At the CHGNet 0.3.0 (machine-learned potential) level, FeNi<sub>2</sub>Te<sub>4</sub> [C2/m] (+3% biaxial strain in (001), no Poisson relaxation) (remark: without LO-TO splitting) shows a top zone-centre optical mode of 186 cm-1.
Experimentally, GaSb (F-43m) has a highest zone-centre phonon of 226 cm⁻¹ (by Raman scattering, on a bulk sample). At the MACE-MPA-0 (machine-learned potential) level, cubic GaSb (under +6.75% shear between [110] and [001]) (remark: without LO-TO splitting) shows a top zone-centre optical mode of 203 cm-1.